Computed values

compound & symmetry & case & method & remark & result & measured \\
\hline
MnCo2Si & - & (110) film, about 8 Å thick, with Fe for the outermost Co & DFT (PBEsol) & - & nearest-neighbor distance averaged over all atoms 2.349 angstrom; height difference Δz between the highest and lowest atoms 6.072 angstrom; minimum distance d$_{min}$ from a substitution site to any atom in the rest of the slab 2.279 angstrom & - \\
Sn$_3$GeSi$_2$N$_8$ & #5 & - & DFT (PBE) & - & lattice parameter along the a axis 9.864 angstrom; unit-cell parameter b 7.200 angstrom; unit cell dimension c 6.854 angstrom & - \\
(010)-oriented TiGeSi surface & #43 & 8.6 Å thick film & vdW-DF-cx & - & density of states N(E) averaged over approximately E$_F$ ± 0.2 eV 0.895 states/eV per atom & - \\
Ruddlesden-Popper Ba$_2$SnO$_4$ & #139 & - & MACE-MPA-0 (machine-learned potential) & - & enthalpy of formation -2.47 eV/atom & - \\
α-Sc & - & - & SevenNet-l3i5 (machine-learned potential) & - & cell volume per atom 24.7 Å3/atom & volume 24.97 Å³/atom (diffraction) \\
Ag$_3$Cu$_3$Sn$_2$ & #25 & substitutional cadmium impurity at the silver site (site 2 of 2), 1 in every 12, with -0.75% equibiaxial strain parallel to (100) in the ordered crystal's frame & DFT (PBE) & - & density of states N(E) averaged over approximately E$_F$ ± 0.4 eV 0.255 states/eV per atom & - \\
Mo$_3$SSe$_5$ & #8 & free-standing 2D crystal, layer count 1 & optB88-vdW & doubtful: it includes the strain energy of another functional's geometry & enthalpy of formation -0.63 eV/atom & - \\
(10$\bar{1}$0)-oriented Ti$_2$Ga surface & #194 & 15.5 Å thick film & DFT-LDA & doubtful: it includes the strain energy of another functional's geometry & surface energy per unit area 2.49 J/m2 & - \\
Zn$_5$Se$_2$Te$_3$ & #8 & neutral missing zinc atom (site 1 of 5), pure-element reservoirs, 30-atom supercell & rSCAN & doubtful: it includes the strain energy of another functional's geometry & E$_f$ 2.92 eV & - \\
Cs$_2$Pb$_2$IBr$_5$ & #139 & - & DFT (PBE) & - & polycrystalline shear wave velocity 1.313 km/s; Debye temperature derived from elastic moduli 123.2 K & - \\
CdS & #194 & - & r2SCAN meta-GGA & - & computed bandgap energy 1.23 eV & CdS (P63mc): band gap 2.42 eV \\
Ni3Cu2Ag3Sn4 & P2/m & - & MACE-MPA-0 (machine-learned potential) & - & enthalpy of formation 0.00 eV/atom & - \\
(100)-oriented YSc$_4$N$_5$ surface & #12 & 13.9 Å thick film & DFT (PBE) & - & electron affinity χ 3.57 eV & - \\
Al$_4$HfZrC$_5$ & #160 & - & DFT (PBEsol) & - & enthalpy of formation -0.43 eV/atom & - \\
(11$\bar{2}$0)-oriented RuNiAl$_4$ surface & #166 & 4.0 Å thick film & DFT (PBEsol) & - & workfunction 4.39 eV & - \\
TiO2-II & Pbcn & (001) surface, 9.8 Å film & HSE06 hybrid DFT & - & valence band maximum below the vacuum level 7.99 eV & TiO2 (P42/mnm): ionisation energy 7.57 eV (single crystal, (001) face, UPS work function plus XPS valence-band edge) \\
Hf$_2$ZrSe$_6$ & #162 & free-standing 2D crystal, 4-layer stack & PBE0@PBE & - & computed lowest direct bandgap 2.682 eV & - \\
(11$\bar{2}$0)-oriented Zn$_4$S$_3$Se surface & #156 & 5.7 Å thick film & r2SCAN meta-GGA & - & surface energy per unit area 0.48 J/m2 & - \\
beta-Ge3N4 & P63/m & (0001) surface, 6.2 Å film & HSE06@PBE & - & computed lowest direct bandgap 2.408 eV & - \\
Al$_5$In$_3$P$_2$As$_2$Sb$_4$ & #8 & - & DFT (PBEsol) & - & cell volume per atom 27.0 Å3/atom & - \\
AuBr & #70 & substitutional selenium impurity at the bromine site, (110)-oriented, in-plane biaxial strain of +2%, 1 of 16 sites doped & PBE+D3(BJ) & - & cell spin magnetic moment 1 Bohr magnetons; largest single-site spin moment (m$_{max}$) 0.724 Bohr magnetons & - \\
monoclinic ZrO2 & P21/c & (010) surface, 10.4 Å film & DFT-LDA & doubtful: the cell's symmetry or starting geometry may have kept it from a lower structure & valence band maximum below the vacuum level 3.81 eV & - \\
(11$\bar{2}$0)-oriented TlSbPBr surface & #160 & 4.0 Å thick film & DFT (PBEsol) & - & surface energy per unit area 0.29 J/m2 & - \\
SnPbSi3CGe4 & Cm & - & DFT (PBE) & - & nearest-neighbor distance averaged over Sn atoms 2.606 angstrom; nearest-neighbor distance averaged over Pb atoms 2.405 angstrom & - \\
(100)-oriented Pb$_6$S$_5$Se surface & #12 & 6.4 Å thick film & HSE06 hybrid DFT & - & valence band maximum below the vacuum level 4.69 eV & - \\
HfSiTe & - & substitutional iodine impurity at the tellurium site in a sheet, biaxial ε$_∥$ = +0.5%, doping level 1 in 8 & WC & doubtful: it includes the strain energy of another functional's geometry & substitution energy E$_{sub}$ -0.02 eV & - \\
Pb$_3$ZrTi$_2$O$_9$ & #6 & - & MACE-MPA-0+D3(BJ) (machine-learned potential) & - & cell volume per atom 13.6 Å3/atom & - \\
AgAuCu$_2$In$_8$ & #89 & - & DFT (PBE) & - & density of states N(E) averaged over approximately E$_F$ ± 0.4 eV 0.358 states/eV per atom & - \\
(11$\bar{2}$0)-oriented AuCrO$_2$ surface & #166 & 4.6 Å thick film & DFT (PBE) & - & computed bandgap energy 0.18 eV & - \\
(001)-oriented WIrO$_4$ surface & #14 & 10.4 Å thick film & DFT (PBEsol) & - & surface energy per unit area 0.98 J/m2 & - \\
YSc$_2$AlN$_4$ & #139 & - & DFT (PBEsol) & - & lattice parameter along the a axis 4.565 angstrom; unit cell dimension c 8.770 angstrom; density ρ 4.757 g cm⁻³; nearest-neighbor distance averaged over all atoms 2.140 angstrom; Al–neighbour distance averaged over the 6 closest atoms 2.196 angstrom & - \\
(110)-oriented NiCu surface & #221 & 6.0 Å thick film & DFT (PBE) & - & surface energy per unit area 1.77 J/m2 & - \\